Calculated properties

crystal, symmetry, functional, remark, result, observed
Na4FeBi4As, I4/mmm, PBE, -, largest atomic moment 1.48 μB; magnetisation 0.06 T; size of the spin polarisation at Fermi level 10 %; lead of parallel spins over the best other order 0.0 meV per magnetic atom, -
CsMnBi, P4/nmm, r²SCAN+rVV10, -, largest atomic moment 4.38 μB; magnetisation 0.00 T; lead of parallel spins over the best other order -202 meV per magnetic atom, "ordered moment 4.33 μB (for Mn, at 8.5 K, by neutron diffraction, on a powder)"
FeRhAs, Pnma, r2SCAN, -, largest atomic moment 2.82 μB; magnetisation 0.00 T; size of the spin polarisation at Fermi level 0.0 %; lead of parallel spins over the best other order -11.4 meV per magnetic atom, -
cubic tricobalt tetraselenide, -, r2SCAN, the magnetic order is undecided, largest atomic moment 2.04 μB; magnetisation 0.00 T, -